| crystal | symmetry | system | functional | remark | calculated bandgap [eV] | lab value |
|---|---|---|---|---|---|---|
| low cristobalite (SiO2) | - | - | GW (G₀W₀@PBEsol) | - | 8.76 | SiO2 (phase not stated): band gap = 9.0 eV (indirect) |
| Sr2HgH6 | I4/mmm, No. 139 | - | LAK | - | 0.17 | - |
| Ga2SbAs | Pmm2 | +2% biaxial strain in the (001) plane | vdW-DF | - | 0.00 | unstrained GaAs0.5Sb0.5 (alloy, F-43m): band gap = 0.81 eV |
| Al4Ta3C6 | R-3m, No. 166 | - | DFT-LDA | - | 0.00 | - |
| HfSSe | P3m1, No. 156 | - | hybrid DFT (HSE06) | - | 1.40 | - |
| Al4P3As | Cm | -3.6% uniaxial strain along [010] | HSE06@PBE | - | 1.79 | - |
| SnGe3HfSiN8 | Pm, No. 6 | uniaxial [100] strain of -0.75% | PBE0@PBE | - | 3.40 | - |
| V2S3Se | - | sheet | HSEsol | doubtful: the run may have ended in a false, metastable or unconverged electronic or spin state | 1.00 | - |
| CdZn3S2Se2 | Cmm2 | +2.4% biaxial strain in the (100) plane | hybrid DFT (HSE06) | - | 1.98 | - |
| ScInN2 | R-3m | - | GW (G₀W₀@PBE) | - | 3.08 | - |
| ZrWB4 | P-6m2 | +3.6% shear strain between [1-100] and [0001] | DFT (PBE) | - | 0.00 | - |
| BaAgAs | P63/mmc, No. 194 | (10-10) plane strained biaxially by +3% | HSEsol | - | 0.27 | - |
| cubic SrTiO3 | Pm-3m, No. 221 | under 6 GPa | WC | - | 1.85 | SrTiO3 (Pm-3m) at ambient pressure: band gap = 3.2 eV (powder, photoelectrochemical photocurrent spectrum) |
| AlBN2 | R3m | -1% biaxial strain in the (0001) plane | HSE06@PBE | - | 4.48 | - |
| Hf2ZrNb2N5 | I4mm, No. 107 | (100) biaxial strain, ε_∥ = +1.6%, ε_⊥ = 0 | DFT (PBE) | - | 0.00 | - |
| Ga3Al3N5As | Cm, No. 8 | (010) plane strained biaxially by -2% | LAK | - | 0.23 | - |
| Y2Sc2InN5 | P1 | P1 order with 53% unlike pairs | DFT-LDA | - | 0.69 | - |
| GeHfO4 | F-43m, No. 216 | - | PBE0 | - | 6.88 | - |
| B2 CsBr | - | - | hybrid DFT (HSE06) | - | 5.43 | band gap = 7.3 eV |
| TaW | Cmmm, No. 65 | uniaxial [010] strain of +1% | PW91 | - | 0.00 | - |
| HfZr3O8 | C222, No. 21 | (100) plane strained biaxially by +3% | DFT (PBEsol) | - | 4.05 | - |
| RuAgCu | P3m1, No. 156 | - | PW91 | - | 0.00 | - |
| Ca3Al2N4 | C2/c | +2% uniaxial strain along [001], other dimensions held | HSE06@PBE | - | 4.01 | - |
| CaPbPt3O8 | R3m, No. 160 | uniaxial [11-20] strain of +3% | HSE06@PBE | - | 1.54 | - |